{"formula": "ScInNP", "sg": "P3m1, No. 156", "xc": "PBE", "ΔEf [eV atom⁻¹]": -0.6}
{"formula": "GaInAs2", "sg": "P3m1, No. 156", "xc": "PBEsol", "remark": "doubtful: it includes the strain energy of another functional's geometry", "ΔEf [eV atom⁻¹]": -0.2}
{"formula": "SiGe", "sg": "P-3m1, No. 164", "case": "(11-20) biaxial strain, ε = +2.4%", "xc": "PET-OMat-S (machine-learned potential)", "remark": "without LO-TO splitting", "highest optical phonon frequency at Γ [cm-1]": 457, "observed": "Si0.5Ge0.5 (diamond-type random alloy, Fd-3m): highest zone-centre phonon = 490 cm⁻¹ (film, 300 K, Raman scattering)"}
{"formula": "simple cubic Bi", "sg": "Pm-3m", "case": "at 0.5 GPa", "xc": "WC", "N(EF) [states/eV per atom]": 0.556, "mean Fermi speed [10⁵ m/s]": 17.09, "arithmetic mean of the Voigt and Reuss shear moduli [GPa]": 19.57, "VRH Young's modulus [GPa]": 52.57, "c11 [GPa]": 143.5, "c12 [GPa]": 12.06, "observed": "Bi (R-3m) at ambient pressure: shear modulus = 12 GPa (static); Bi (rhombohedral, R-3m) at ambient pressure: Young's modulus = 32 GPa"}
{"formula": "ZnMgO2", "sg": "R-3m, No. 166", "case": "+4.5% uniaxial strain parallel to [0001]", "xc": "rigid-ion Morse (force field)", "average volume per atom [Å³/atom]": 10}
{"formula": "ZrV4N5", "sg": "R-3m", "xc": "MACE-MPA-0 (machine-learned potential)", "remark": "without LO-TO splitting", "highest optical phonon frequency at Γ [cm-1]": 464}
{"formula": "Ni2RuCoGe4", "sg": "Pm, No. 6", "case": "-2.4% uniaxial strain parallel to [010]", "xc": "PBEsol", "DOS near EF (about ±0.2 eV) [states/eV per atom]": 0.435, "E(ε) − E(0) [meV atom⁻¹]": 2.479, "uniaxial stress (tension positive) [GPa]": -2.358}
{"formula": "BaZnNF", "sg": "P4/nmm", "xc": "SevenNet-0 (machine-learned potential)", "remark": "without LO-TO splitting", "highest optical phonon frequency at Γ [cm-1]": 412}
{"formula": "Al2Nb3ZrC2", "sg": "P3m1, No. 156", "case": "at 1.5 GPa", "xc": "r2SCAN", "unit cell dimension a [angstrom]": 3.138, "unit cell dimension c [angstrom]": 14.08, "density ρ [g/cm3]": 6.193, "average nearest-neighbor distance [angstrom]": 2.365, "shortest center-to-vertex distance in the Al coordination polyhedron [angstrom]": 2.857, "longest Al–X distance (X = first-shell neighbor) [angstrom]": 3.138}
{"formula": "C11b CuHf2", "xc": "r2SCAN", "unit cell dimension a [angstrom]": 3.160, "unit cell dimension c [angstrom]": 11.13, "density ρ [g/cm3]": 12.56, "average nearest-neighbor distance [angstrom]": 2.830, "shortest center-to-vertex distance in the Cu coordination polyhedron [angstrom]": 2.830, "longest Cu–X distance (X = first-shell neighbor) [angstrom]": 3.160, "observed": "a = 3.17, c = 11.133 Å (MoSi2 type)"}
{"formula": "CuZr2", "sg": "I4/mmm", "xc": "revTPSS", "DOS near EF (about ±0.2 eV) [states/eV per atom]": 0.590, "mean Fermi speed [10⁵ m/s]": 4.123}
{"formula": "TiSrO3", "sg": "Amm2, No. 38", "case": "-1.5% uniaxial strain parallel to [001]", "xc": "PBE", "lowest ω_opt(Γ) (< 0 if imaginary) [cm-1]": -113.3, "mean electronic dielectric constant ε∞": 6.074, "direction-averaged n(0)": 2.464, "observed": "unstrained TiSrO3 (Pm-3m): refractive index = 2.4254 (at 560 nm, 293 K); unstrained TiSrO3 (cubic perovskite, Pm-3m): electronic permittivity = 5.1 (single crystal, ellipsometry)"}
{"formula": "trigonal Te", "sg": "P3121", "xc": "r2SCAN+D4", "average volume per atom [Å³/atom]": 35, "observed": "volume = 33.99 Å³/atom (diffraction)"}
{"formula": "WMo2C3", "sg": "P-6m2", "xc": "PBEsol", "lowest ω_opt(Γ) (< 0 if imaginary) [cm-1]": 169.7}
{"formula": "Cu4O2SeS", "sg": "P2, No. 3", "case": "(001) biaxial strain, ε = -2.25%", "xc": "PET-OMat-S (machine-learned potential)", "average volume per atom [Å³/atom]": 14}
{"formula": "L12 AgCu3", "case": "(001) biaxial strain, ε = +1%", "xc": "EAM (force field)", "lowest ω_opt(Γ) (< 0 if imaginary) [cm-1]": 123.1}